DFT results

Compound	Space group	Theory	Remark	Formation energy [eV per atom]	experimental value
PbSnCd2As2Sb2	No. 1	AM05	doubtful: it includes the strain energy of another functional's geometry	0.01	-
ScGe2 (scandium digermanide)	No. 12	DFT (PBEsol)	-	-0.44	-
Co3Hf2Y2	No. 166	TM	doubtful: it includes the strain energy of another functional's geometry	-0.23	-
MoZnN2	No. 187	DFT (r2SCAN)	-	-0.07	-
Ga2Ru3Ta3	No. 160	PET-MAD-S 1.6 (machine-learned potential)	-	-0.34	-
Ni2PtPdW2	No. 99	DFT (r2SCAN)	-	0.01	-
CaIn2As	P4/mmm	DFT (r2SCAN)	-	-0.51	-
Hg2SnSiAs4	I-42m	hybrid DFT (HSE06)	doubtful: it includes the strain energy of another functional's geometry	-0.03	-
Cu3Pt2Mo3	No. 155	vdW-DF-cx	doubtful: it includes the strain energy of another functional's geometry	0.11	-
CuPdRh6	No. 5	hybrid DFT (HSE06)	doubtful: it includes the strain energy of another functional's geometry	0.06	-
C10H10Br2N2Pd	No. 12	mBEEF	doubtful: it includes the strain energy of another functional's geometry	-0.14	-
BiTe	P4/mmm	r2SCAN+D3(BJ)	doubtful: it includes the strain energy of another functional's geometry	-0.07	BiTe (P-3m1): formation enthalpy = -34 kJ/mol (298 K, EMF of concentration cells)
ScZr2N	No. 194	MACE-MPA-0 (machine-learned potential)	-	-0.90	-
Mg3Cd4S2Se5	No. 160	DFT (r2SCAN)	-	-1.02	-
Al4Cu3Pt	No. 229	DFT (PBEsol)	-	-0.40	-
Bi2Sr4O	No. 139	vdW-DF-C09	-	-1.74	-
L12 Pt3Ge	Pm-3m	DFT (r2SCAN)	-	-0.21	-
Sn2CdCa4	No. 166	DFT-LDA	-	-0.67	-
AgHoO2	R-3m	DFT (PBEsol)	not the ground state	-2.05	-
CdGeTe	P3m1	MS-PBEl	doubtful: it includes the strain energy of another functional's geometry	0.05	-
In4AgCu2	No. 166	MACE-MPA-0 (machine-learned potential)	-	0.02	-
In4Fe3Mn	No. 123	MACE-MPA-0 (machine-learned potential)	-	0.28	-
BiSc2SbO6	No. 146	LAK	doubtful: it includes the strain energy of another functional's geometry	-2.62	-
Ba4AsTe2I	No. 139	hybrid DFT (HSE06)	doubtful: it includes the strain energy of another functional's geometry	-1.85	-
Nb2Mo5	R-3m	PET-OMat-S (machine-learned potential)	-	-0.08	-
Co8Ru	No. 139	DFT (PBEsol)	-	0.11	-
InCdLiSe3	No. 8	hybrid DFT (HSE06)	-	-0.92	-
SrCsP	No. 129	r2SCAN+D4	-	-0.89	-
U2Fe3Si	P63/mmc	DFT (PBEsol)	-	-0.43	-
Al5Ag3	No. 47	hybrid DFT (HSE06)	doubtful: it includes the strain energy of another functional's geometry	0.05	-
Pb3GeO5	No. 215	MACE-MPA-0 (machine-learned potential)	-	-1.39	-
AuK4RbAs2	No. 166	optB86b-vdW	doubtful: it includes the strain energy of another functional's geometry	-0.47	-